| formula | symmetry | system | method | remark | result | lab value |
|---|---|---|---|---|---|---|
| zirconium nickel arsenide ZrNi2As2 | #139 | on the lattice of ZrNi2P2 | DFT-r2SCAN | - | mean distance to the nearest neighbour 2.336 Å; mean distance from the As site to its 5 nearest neighbours 2.226 Å | - |
| yttrium scandium bismuth selenide Y2Sc2BiSe3 | #65 | - | BEEF-vdW | - | volume 25 Å³/atom | - |
| C4H3P3 | #7 | - | HSE06+D3 | - | volume 17 Å³/atom | - |
| lithium niobium ruthenium silicide LiNbRuSi | #216 | - | DFT-PBEsol | - | shear modulus (Hill average) 95.64 GPa; Young's modulus (Hill average) 246.3 GPa; elastic constant C11 272.9 GPa; elastic constant C12 153.9 GPa; elastic constant C44 131.4 GPa | - |
| chromium boride Cr5B3 | #140 | - | DFT-PBEsol | - | density of states within about 0.4 eV of the Fermi level 0.797 states/eV per atom | - |
| A-lanthanum oxide | - | -1% biaxial strain in the (11-20) plane | DFT-PBEsol | without LO-TO splitting | top optical phonon 443 cm-1 | unstrained La2O3 (P-3m1): highest zone-centre phonon = 408 cm⁻¹ (single crystal, Raman spectroscopy) |
| CrAl3 | I4/mmm | -2% uniaxial strain along [001] | DFT-PBEsol | not the ground state | energy relative to the unstrained cell 3.421 meV/atom; uniaxial stress, positive in tension -3.577 GPa | - |
| NbPt3S3Se5 | #156 | - | MS0 | doubtful: it includes the strain energy of another functional's geometry | energy of formation -0.4 eV/atom | - |
| intermetallic PdPt4 | #12 | +1% uniaxial strain along [010] | SevenNet-l3i5 (machine-learned potential) | - | volume 16 Å³/atom | - |
| Cd4S2SeTe | #5 | - | DFT-PBEsol | - | energy of formation -0.5 eV/atom | - |
| C5F2BrI2N | #14 | - | DFT (LDA) | - | volume 18 Å³/atom | - |
| InNbCN | P-6m2 | - | DFT-r2SCAN | - | computed band gap 0.0 eV | - |